Compound  Space group  Case  Theory  Result  experiment
gold (Au)  -  +1.5% biaxial strain in the (110) plane  MACE-MPA-0 (machine-learned potential)  mean atomic volume 18.3 Å³ per atom  unstrained Au (Fm-3m): volume 16.96 Å³/atom (diffraction)
Li₄H₃Cl  Pm3̄m, cubic  -  DFT-PBE  polycrystalline shear modulus in the Voigt-Reuss-Hill approximation 28.43 GPa; Hill Young's modulus E_H 66.27 GPa; ω_max(Γ) of the simulation cell 771.5 cm-1; Poisson's ratio ν_H in the Hill approximation 0.166; longitudinal wave speed c_L in a polycrystal 7.718 km s⁻¹; isotropic aggregate V_S 4.886 km s⁻¹  -